Co2YSi2 (I4/mmm) by r2SCAN, from the Fermi surface → mean plasma frequency 4.08 eV
Cu17Sc2 (P63/mmc) by r²SCAN → shear modulus 48 GPa, Young's modulus 129 GPa
(1 0 -1) Gd2Cs2Sb2Se9 surface (C2/m) by r²SCAN → adsorption energy of whole H2 in r2SCAN -0.07 eV
NbSc2B6 (P6/mmm) by r²SCAN → volume 10 Å³/atom
CeNiRh2B (P4mm) by r²SCAN → theoretical band gap 0.0 eV
BiIn3Se (P21/m) by r2SCAN+rVV10 → density 7.01 g/cm³, energy above competing phases 61 meV/atom, cohesive energy 2.85 eV/atom, states at Fermi level 0.01 per eV per atom
2H β-gallium(II) selenide by r2SCAN+rVV10 → bulk modulus 32 GPa; vs experimental value: GaSe (P-6m2): bulk modulus = 35.5 GPa (synchrotron X-ray diffraction in a diamond anvil cell)
Ga2BeS4 (I-42m) by r²SCAN → theoretical band gap 2.8 eV
AlZn2Ag (Pmm2) by r²SCAN → formation energy 0.0 eV/atom
Cu3NbTe2Se2 (Cmm2), (110) surface by r2SCAN+rVV10 → ionization energy 4.6 eV
(1 0 0) SnBe16Zn15Te32 surface (I-4m2) by r²SCAN → surface energy 0.3 J/m2
Ag2ZnSiS4 (Pc), (010) surface by the study of adsorption in HSE06 (starting from r2SCAN's structures) → adsorption energy of O by HSE06 1.84 eV, adsorption energy of S by HSE06 1.09 eV, adsorption energy of O less that of S by HSE06 0.75 eV
Pt2Ge5 (C2/c) by LDA → bulk modulus 133 GPa
Sc3C (R-3m) by r²SCAN → bulk modulus 73 GPa
(2 1 1) Y2CaO4 surface (Fd-3m) by r²SCAN (remark: may be polar) → surface energy 1.5 J/m2
alpha-hexaboron monoxide by r²SCAN → bulk modulus 237 GPa; vs experimental value: bulk modulus = 223 GPa (ceramic, 298 K, with <1% boron, extrapolated to zero porosity)